Calculated properties

| formula | symmetry | system | functional | remark | result | lab value |
|---|---|---|---|---|---|---|
| ordered In$_{0.8}$Ga$_{0.2}$P$_{0.4}$Sb$_{0.6}$ | R3m | ε$_{biax}$ = +1% in the (0001) plane | r2SCAN meta-GGA | - | ε$_{zz}$ (z normal to the (0001) plane) -0.571 % | - |
| ordered Cs$_{0.5}$Rb$_{1.5}$KAs | P3m1 | uniaxially strained by +1% along [0001] | r2SCAN meta-GGA | without LO-TO splitting | highest optical phonon frequency at Γ 128 cm^-1 | - |
| ordered Mg$_{0.5}$Cd$_{2.5}$Zn$_{2}$Sn | I4/mmm | - | r2SCAN meta-GGA | - | formation energy from the elements 0.1 eV atom⁻¹ | - |
| CsIF$_{6}$ | R-3m | - | HISS+SOC | - | calculated band gap 5.3 eV | - |
| InAl2Se3 | C2/m | - | rVV10 | - | maximum phonon frequency at Γ (simulation cell) 420.7 cm^-1 | - |
| YAgSe$_{2}$ | P2$_{1}$2$_{1}$2$_{1}$ | - | r²SCAN+D3(BJ)-ATM+SOC | - | volume 25 Å3/atom | - |
| Cs$_{2}$InScS$_{4}$ | P-3m1 | - | DFT-LDA | - | compression modulus 55 GPa | - |
| orthorhombic SnS | Pnma | - | MACE-MPA-0 (machine-learned potential) | - | volume 26 Å3/atom | volume = 24.54 Å³/atom (diffraction) |
| YRuZn | P-6m2 | - | HSE06 hybrid DFT | - | density of states within about 0.2 eV of the Fermi energy 0.286 states/eV per atom; mean Fermi velocity ⟨v$_{F}$⟩ 6.866 10⁵ m/s | - |
| IrBaLiH6 | #216 | - | r2SCAN meta-GGA | - | D$_{calc}$ 5.008 g/cm³; average nearest-neighbor distance ⟨d$_{NN}$⟩ 1.907 Å; lattice constant a 7.687 Å; avg. NN distance at the Li site (12 neighbors) 2.729 Å | - |
| HfNb$_{3}$C$_{2}$P$_{2}$ | P3m1 | - | PET-MAD-S 1.6 (machine-learned potential) | - | single-crystal elastic constant C44 169.7 GPa; Poisson's ratio (Voigt–Reuss–Hill average) 0.234; polycrystalline longitudinal elastic wave velocity v$_{l}$ 6.769 km/s; shear sound speed (polycrystalline) 3.988 km/s; Debye characteristic temperature from elastic data 546.2 K | - |
| La2FeZnO6 | R-3 | at 10 GPa | r²SCAN-L | - | net spin moment 0.2 Bohr magnetons per atom | - |
| HfMn$_{2}$Cu$_{2}$Zn | Imm2 | - | DFT-LDA | - | calculated band gap 0.0 eV | - |
| ordered BiClI$_{1.5}$Br$_{0.5}$ | P1 | - | HSE06+D3(BJ) | - | wavenumber of the lowest-lying optical phonon at the Brillouin zone centre (negative if imaginary) 34.50 cm^-1 | - |
| Na3InP2 | Ibam | -3% biaxial strain in the (001) plane, other dimensions held | HSE06 hybrid DFT | - | calculated E$_{g}$ (direct) 1.694 eV | unstrained Na3InP2 (P21/c): band gap = 1.37 eV (powder, UV-Vis reflectance) |
| ordered Ir$_{3}$Si$_{0.5}$Ge$_{0.5}$ | I-42m | - | WC | - | formation energy from the elements -0.2 eV atom⁻¹ | - |
| Ba3CaO4 | Cmmm | on the lattice of Sr3CaO4 | HSE06 hybrid DFT | - | calculated E$_{g}$ (direct) 2.309 eV | - |
| TaMo$_{2}$VSi$_{4}$ | Pmm2 | - | DFT (PBEsol) | - | Debye characteristic temperature from elastic data 355.7 K | - |
| BaZnBiH | P3m1 | - | r²SCAN-L | - | volume 25 Å3/atom | - |
| Au$_{5}$Ni | P4/mmm | - | r²SCAN+SOC | - | density of states within about 0.2 eV of the Fermi energy 0.417 states/eV per atom | - |
| In2Ga3AlP6 | P-4m2 | - | r2SCAN meta-GGA | - | D$_{calc}$ 4.090 g/cm³; average nearest-neighbor distance ⟨d$_{NN}$⟩ 2.404 Å; lattice constant a 3.957 Å; lattice parameter c 16.90 Å; avg. NN distance at the P site (4 neighbors) 2.430 Å | - |
| Mg$_{5}$Si | P-62m | - | MS0 | doubtful | density of states within about 0.2 eV of the Fermi energy 0.337 states/eV per atom | - |
| RbCdClBr2 | P21/m | - | PET-OMAD-S (machine-learned potential) | - | compression modulus 15 GPa | - |
| K$_{2}$CdGeS$_{4}$ | C2 | - | r²SCAN+D3(BJ) | - | static ε$_{r}$ 10 | - |